DFT results

* Bi₆Po₂Te₄Se₃ (C2/m, #12): r²SCAN+D4 mean atomic volume 34 Å3/atom
* CaAu3BiF2 (P4/nmm): r²SCAN mean atomic volume 19 Å3/atom
* MnCuZnP2 (C2/m): r²SCAN+rVV10 mean atomic volume 16 Å3/atom
* CoNi₆Ga (P4/mmm, #123): r²SCAN mean atomic volume 11 Å3/atom
* Cr3Co2SiC (Fd-3m): GGA-PBEsol mean atomic volume 10 Å3/atom
* KPd₂Cu₃ (P6/mmm, #191): r²SCAN mean atomic volume 17 Å3/atom
* CrCoAl₂ (P4/mmm, #123): GGA-PBEsol mean atomic volume 12 Å3/atom
* FeTa₂Te₆ (P2₁/m, #11): r²SCAN+rVV10 mean atomic volume 27 Å3/atom
* Na₄Fe₂Mo₃O₁₄ (R3m, #160): r²SCAN+U mean atomic volume 14 Å3/atom
* Tm₂GeTe₄ (Pnma, #62): r²SCAN+rVV10 mean atomic volume 32 Å3/atom
* La₂NbO₅ (P4/m, #83): r²SCAN mean atomic volume 16 Å3/atom
* HgZnSe₂ (R3m, #160): r²SCAN+rVV10 mean atomic volume 26 Å3/atom
* Cu₃NiO₄ (P-1, #2): r²SCAN+U mean atomic volume 10 Å3/atom
* Ba2NiThO6 (Fm-3m): r²SCAN mean atomic volume 14 Å3/atom
* SrY₂NiO₅ (Immm, #71): r²SCAN+U mean atomic volume 13 Å3/atom
* NaSr₃Nb₆W₃Te₃O₃₆ (P1, #1): r²SCAN mean atomic volume 13 Å3/atom
* CuFeO₂ (Pna2₁, #33): r²SCAN+U mean atomic volume 12 Å3/atom [measured: CuFeO2 (R-3m): volume = 11.41 Å³/atom (diffraction)]
* Cu2FeGaS4 (P2221): r²SCAN mean atomic volume 18 Å3/atom
* FeSeF₇ (R3c, #161): r²SCAN+U+rVV10 mean atomic volume 17 Å3/atom
* CuInO(AsO₄) (P-1, #2): r²SCAN+rVV10 mean atomic volume 12 Å3/atom
* K₃SrF₅ (P2₁/m, #11): r²SCAN mean atomic volume 18 Å3/atom
* CdTiN₂ (I4₁/amd, #141): r²SCAN mean atomic volume 11 Å3/atom
* NbCo₂CdP₃ (Pm, #6): r²SCAN+rVV10 mean atomic volume 14 Å3/atom
* Mg₃Ta₂N₄ (P-3m1, #164): r²SCAN mean atomic volume 12 Å3/atom
* ScMg₃TiSb₄ (Pm, #6): r²SCAN+rVV10 mean atomic volume 25 Å3/atom
* ScPtSi (Pnma, #62): revTPSS mean atomic volume 16 Å3/atom
* Ti₁₀Mn₇C₂ (I4/mmm, #139): r²SCAN mean atomic volume 13 Å3/atom
* ZrRu₂O₆ (P-31m, #162): r²SCAN mean atomic volume 11 Å3/atom
* Ni₉Ge (P4/m, #83): GGA-PBEsol mean atomic volume 11 Å3/atom
* HfTa2Sn3 (Fmmm): r²SCAN mean atomic volume 21 Å3/atom
* Pd₂HfO₅ (P2₁, #4): r²SCAN mean atomic volume 12 Å3/atom
* lambda-Ta2O5 (Pbam): r²SCAN+rVV10 mean atomic volume 12 Å3/atom [measured: Ta2O5 (Pmmm): volume = 12.73 Å³/atom (diffraction)]